DFT results

1. cubic CaZrO3 (space group Pm-3m): DFT (PBEsol) volume 13.8 Å³/atom; vs measured: volume 12.99 Å³/atom (diffraction)
2. ordered MoSe1.5Te0.5 (space group P3m1), -1.5% uniaxial strain along [0001]: PET-MAD-S 1.6+D3(BJ) (machine-learned potential) volume 21.5 Å³/atom
3. ordered PbS0.5Te0.5 (space group Pm): MACE-MPA-0 (machine-learned potential) volume 33.3 Å³/atom
4. LiAgSe (space group P4/nmm), -2% biaxial strain in the (001) plane: DFT (PBE) volume 18.0 Å³/atom
5. InAlO3 (space group R-3): WC volume 10.7 Å³/atom
6. YScInN3 (space group P3m1): DFT (PBE) volume 13.1 Å³/atom
7. Y3Sc2N5 (space group R-3m): PET-OMAD-S+D3(BJ) (machine-learned potential) volume 12.7 Å³/atom
8. Ag3In3Sb2 (space group Pmm2), at 4 GPa: r2SCAN meta-GGA volume 22.3 Å³/atom
9. WMoS4 (space group Cm): GFN1-xTB (tight binding) volume 17.2 Å³/atom
10. Ga3AlP3As (space group Amm2): GFN1-xTB (tight binding) volume 22.4 Å³/atom
11. hcp Mg, -0.8% biaxial strain in the (11-20) plane: PET-OMAD-S (machine-learned potential) volume 22.2 Å³/atom; vs measured: unstrained Mg (P63/mmc): volume 23.24 Å³/atom (diffraction)
12. ordered LiTa0.5Nb0.5O3 (space group R-3), +1% biaxial strain in the (0001) plane: SevenNet-l3i5 (machine-learned potential) volume 11.2 Å³/atom
13. Pb3ZrSn2O9 (space group Cmmm): SevenNet-0 (machine-learned potential) volume 14.4 Å³/atom
14. β-Si3N4, -1.5% biaxial strain in the (0001) plane: DFT (PBE) volume 10.4 Å³/atom; vs measured: unstrained Si3N4 (P63/m): volume 10.39 Å³/atom (150 K, diffraction)
15. CrPS4 (space group C2/m), -1.5% biaxial strain in the (001) plane: DFT-LDA volume 18.4 Å³/atom; vs measured: unstrained CrPS4 (C2): volume 20.16 Å³/atom (diffraction)
16. Ag5CuGe2 (space group Pmm2): PW91 volume 17.4 Å³/atom
17. Co2NiCu2 (space group R3m): EAM (force field) volume 11.4 Å³/atom
18. ordered AlP0.5As0.5 (space group R3m): PET-OMAD-S (machine-learned potential) volume 21.6 Å³/atom
19. Sm2Co2Pd (space group Pmc21): DFT (PBE) volume 19.2 Å³/atom
20. Ga5AlN6 (space group P3m1): DFT (PBEsol) volume 11.2 Å³/atom
21. ordered Hf0.25Zr0.25Ti0.5S2 (space group Pm): DFT (PBEsol) volume 18.2 Å³/atom
22. cubic TaC: r2SCAN+rVV10 volume 11.1 Å³/atom; vs measured: volume 11.04 Å³/atom (diffraction)
23. SnZn2SeTe2 (space group P-3m1): DFT-LDA volume 23.0 Å³/atom
24. Ag2CdGeSe4 (space group I-42m): SevenNet-l3i5+D3(BJ) (machine-learned potential) volume 26.2 Å³/atom
25. Ti4CoAlN2 (space group P-6m2), at 4.5 GPa: r2SCAN meta-GGA volume 12.0 Å³/atom
26. BiCl3 (space group P-31m): PBE+D3(BJ) volume 31.2 Å³/atom; vs measured: BiCl3 (Pna21): volume 27.58 Å³/atom (diffraction)
27. ordered Ga0.25In0.25Al0.5N (space group P4/mmm): DFT (PBEsol) volume 9.9 Å³/atom
28. ordered Hg0.25Cd0.75S0.5Se0.5 (space group P3m1), -1% biaxial strain in the (0001) plane: MACE-MPA-0 (machine-learned potential) volume 28.1 Å³/atom
29. Ni2CuSn (space group R3m), +1% biaxial strain in the (0001) plane: SevenNet-0 (machine-learned potential) volume 13.5 Å³/atom; vs measured: unstrained Ni2CuSn (Fm-3m): volume 13.05 Å³/atom (diffraction)
30. Sr2CrReO6 (space group Fm-3m): SevenNet-0 (machine-learned potential) volume 12.5 Å³/atom
31. HfCo6Ge6 (space group P6/mmm), +2.4% biaxial strain in the (0001) plane: PET-OMat-S (machine-learned potential) volume 13.7 Å³/atom
32. HfSiO4 (space group F-43m), -3.6% uniaxial strain along [111]: r2SCAN+SOC volume 22.7 Å³/atom; vs measured: unstrained HfSiO4 (I41/amd): volume 10.73 Å³/atom (diffraction)